DFT-HSE06 run on Ba₈ZnGa₂ (C2/m, #12), (110) slab, 16.4 Å film (remark: doubtful: it includes the strain energy of another functional's geometry) finished: surface formation energy = 0.39 J/m^2
HSE06+D3 run on Cu2ZrS3 (P21/m), sheet, 1 layer finished: calculated minimum vertical band gap = 1.637 eV
DFT-PBEsol run on TiRu₄SiGe₂ (Pmmm, #47) finished: Voigt–Reuss–Hill shear modulus = 98.98 GPa, aggregate Young's modulus Y (VRH) = 262.3 GPa, ΔE_mix vs. Pmmm TiRu₄Si₃ and Pmmm TiRu₄Ge₃ = 13.56 meV atom⁻¹, polycrystalline Poisson's ratio ν (Hill average) = 0.325, polycrystalline P-wave velocity = 6.251 km/s, isotropic aggregate VS = 3.184 km/s
HISS run on Y6CoBr10 (P-1), (001) surface, 8.4 Å film (remark: doubtful: it includes the strain energy of another functional's geometry) finished: surface formation energy = 0.09 J/m^2
HSEsol run on ScInS₂ (P6₃/mmc, #194), (112̄0) slab, 5.5 Å film finished: calculated minimum vertical band gap = 1.932 eV
SevenNet-l3i5 (machine-learned potential) run on ordered Zr₀.₂₅Ti₀.₇₅O₂ (P4̄m2, #115), neutral point defect V_Ti (site 2 of 2), 48-atom cell, from the pure elements finished: ΔEf = 14.22 eV
DFT-HSE06 run on In5AlAs3Sb3 (Amm2), (010) surface, 8.6 Å film finished: calculated band-gap energy = 0.00 eV
DFT-r2SCAN run on Ni₆Au₂Sn₄BiSb (P1, #1) finished: average volume per atom = 17.6 Å^3/atom
v2-sregTM run on Pd₂AsSe (P2₁/c, #14), neutral point defect V_As, 32-atom cell finished: density of states within about 0.4 eV of the Fermi energy = 0.474 states/eV per atom
DFT-PBEsol run on ZrCu₂Sn (P6₃/mmc, #194), point defect Ta_Zr, 1 in 8 finished: substitution energy = 2.25 eV
optB88-vdW run on Rh₅NiIn₆ (P2/m, #10), neutral point defect V_In (next to 6 In, 1 Ni and 7 Rh), 24-atom cell, from the pure elements (remark: doubtful: it includes the strain energy of another functional's geometry) finished: ΔEf = 1.43 eV
DFT-HSE06 run on Ca₃Ir₄Ge₄ (I4̄3m, #217) finished: density of states within about 0.4 eV of the Fermi energy = 0.364 states/eV per atom
DFT-HSE06 run on RbLaS₂ (R3̄m, #166), (112̄0) slab, 6.4 Å film finished: calculated band-gap energy = 2.81 eV [lab value: RbLaS2 (R-3m): band gap = 3.84 eV (doped, band edge in photoluminescence excitation)]
r²SCAN+D3(BJ) run on InGaS₂Se (Cmc2₁, #36), 2D sheet, 3 layers finished: ionization potential (IP) = 6.67 eV
DFT-HSE06 run on YRuZn2 (I4/mmm) finished: density of states within about 0.4 eV of the Fermi energy = 0.271 states/eV per atom
DFT-r2SCAN run on Ti₃Si₅C₈ (P3m1, #156), point defect P_C (site 2 of 8), 3.12% P finished: calculated widest band gap in the vicinity of the Fermi level = 1.003 eV, calculated energy gap between occupied and unoccupied states = 0.000 eV
DFT-PBEsol run on CaCo₂N₂ (I4/mcm, #140) finished: average volume per atom = 13.5 Å^3/atom
r²SCAN+rVV10 run on Nb₂WSe₂Te₄ (P3m1, #156), neutral point defect V_Nb (site 2 of 2), 36-atom cell finished: average outward movement of the atoms coordinating the defect site = 0.012 Å, maximum displacement of a host atom from its unrelaxed position = 0.103 Å
DFT-PBEsol run on ordered GeS₀.₅Te₀.₅ (P2₁/m, #11) finished: average volume per atom = 22.7 Å^3/atom
PET-OMAD-S (machine-learned potential) run on SrRuSb₂ (P4/nmm, #129), (100) slab, 8.7 Å film finished: surface formation energy = 0.85 J/m^2
DFT-HSE06 run on Y₃Rh₉Sn₃Si₂ (P6̄2m, #189) finished: density of states within about 0.4 eV of the Fermi energy = 0.188 states/eV per atom
DFT-r2SCAN run on NbRh₅, (100)-oriented film, about 8 Å thick finished: workfunction = 4.74 eV
DFT-r2SCAN run on PdSe₂ (Pa3̄, #205), vanadium at the Pd position, 1 in 8 finished: lattice constant a = 6.198 Å, average distance from the dopant site to its 6 nearest neighbors = 2.469 Å, relative variation of the volume per atom = -1.873 %
DFT-r2SCAN run on CrAl₇ (Fm3̄m, #225), neutral point defect V_Al (next to 10 Al and 2 Cr), 32-atom cell, Al-rich (remark: doubtful) finished: ΔEf = 1.02 eV
DFT-r2SCAN run on CdHg₂Te₃ (Pm, #6), point defect Zn_Cd (site 1 of 2), 1 in 4 finished: lattice constant a = 7.994 Å, lattice constant b = 4.621 Å, lattice parameter c = 11.31 Å, average distance from the dopant site to its 4 nearest neighbors = 2.688 Å, relative variation of the volume per atom = -1.774 %
PET-OMat-S (machine-learned potential) run on rock-salt YS, (001) slab, 8.2 Å film finished: surface formation energy = 0.43 J/m^2
DFT-HSE06 run on AgCuAl₂S₄ (I4̄2m, #121), (100) slab, 13.3 Å film (remark: doubtful: it includes the strain energy of another functional's geometry) finished: surface formation energy = 1.16 J/m^2
DFT-r2SCAN run on Ti₂CrIr (Fm3̄m, #225) finished: E_f = -0.59 eV/atom
DFT-r2SCAN run on AgAlSnSe4 (I-4), Cl substituting for Se, 1 in 20 finished: total magnetic moment per cell = 1 μB, largest atomic spin magnetic moment = 0.210 μB
r²SCAN+D3(BJ) run on NaNb₃O₈ (Pmmn, #59), point defect Zr_Nb (4-fold site), 1 in 12 finished: total magnetic moment per cell = 1 μB, largest atomic spin magnetic moment = 0.394 μB
optB88-vdW run on Y2Rh3Si (P63/mmc) finished: calculated band-gap energy = 0.00 eV
vdW-DF2 run on Co2PdNi (P-6m2) finished: density of states within about 0.2 eV of the Fermi energy = 0.998 states/eV per atom, average electron speed at the Fermi level = 3.180 10⁵ m/s, spin polarisation of the electronic states near the Fermi level = -70.32 %, largest atomic spin magnetic moment = 1.736 μB